First-principles data

## rhombohedral chromium tribromide
rev-vdW-DF2 results
total magnetic moment per atom: 0.75 Bohr magnetons per atom
experimental value: saturation moment per atom = 0.7125 μB (single crystal, 2 K, magnetometry)

## TiN (Fm-3m), on the lattice of ZrN
GGA-PBE results
C44: 121.9 GPa
Hill-averaged Poisson ratio: 0.141
longitudinal sound velocity vl (polycrystalline): 6.607 km/s
aggregate shear-wave velocity VS: 4.270 km/s
elastic Debye temperature θD: 607.0 K
experimental value: unstrained TiN (B1, Fm-3m): Debye temperature = 636 K (calorimetric, computed per mole of metal atoms only, low-temperature specific heat); unstrained TiN (cubic, Fm-3m): Poisson's ratio = 0.19

## ordered PdSe1.5S0.5 (Pc)
rev-vdW-DF2 results
remark: doubtful
density of states N(E) averaged over approximately EF ± 0.4 eV: 0.255 states/eV per atom

## LaS (Fm-3m), on the lattice of LuS
GGA-PBE results
K0: 226 GPa
experimental value: unstrained LaS (fcc, Fm-3m): bulk modulus = 83 GPa

## WTi3S3Se5 (Pm), +2.25% biaxial strain in the (001) plane
GGA-PBEsol results
calculated energy band gap: 0.00 eV

## ZrTaSi2 (Pmm2), at 2.5 GPa
GGA-PBE results
density of states N(E) averaged over approximately EF ± 0.4 eV: 0.479 states/eV per atom

## FePd2Pt (Pmmm), +1.6% uniaxial strain along [010]
SevenNet-l3i5 (machine-learned potential) results
elastic strain energy: 1.935 meV/atom
uniaxial stress σ (positive in tension): 2.669 GPa

## ordered Zr0.5Ti0.5N (C2/m), C2/m order
GGA-PBEsol results
formation energy per atom: -1.91 eV/atom

## α-thallium
GGA-PBEsol results
density of states N(E) averaged over approximately EF ± 0.2 eV: 0.424 states/eV per atom
average Fermi velocity: 11.36 10⁵ m/s
GH: 6.11 GPa
Hill-averaged Young's modulus: 17.33 GPa
C11: 38.39 GPa
C12: 33.56 GPa
experimental value: shear modulus = 2.71 GPa, Young's modulus = 7.9 GPa (293 K, low reliability), C11 = 40.8 GPa (hexagonal, single crystal, 298 K, adiabatic), C12 = 35.4 GPa (single crystal, 300 K)

## Na4SbTaAs4 (I222)
PET-MAD-S 1.6 (machine-learned potential) results
remark: without LO-TO splitting
highest-frequency Γ mode without LO–TO splitting: 259 cm⁻¹

## 1T-zirconium diselenide
GW (G₀W₀@LDA) results
calculated energy band gap: 0.58 eV
experimental value: band gap = 1.18 eV

## NbWAl10 (R-3), +1% uniaxial strain along [0001]
GGA-PBEsol results
volume per atom: 15.7 Å3/atom

## Co2Cu (I4/mcm), at 9 GPa
GGA-PBE results
density of states N(E) averaged over approximately EF ± 0.2 eV: 1.093 states/eV per atom
spin polarization around the Fermi energy: -71.18 %
max. atomic spin moment ms: 1.664 Bohr magnetons

## Pb7SeTe6 (C2/m)
GGA-PBE results
remark: doubtful
average electron effective mass: 0.14 m_0

## MoS2, sheet
GGA-PBE results
electron affinity: 4.32 eV

## alpha-Sr2VO4 (I4/mmm), +0.75% biaxial strain in the (110) plane
r²SCAN results
total magnetic moment per atom: 0.14 Bohr magnetons per atom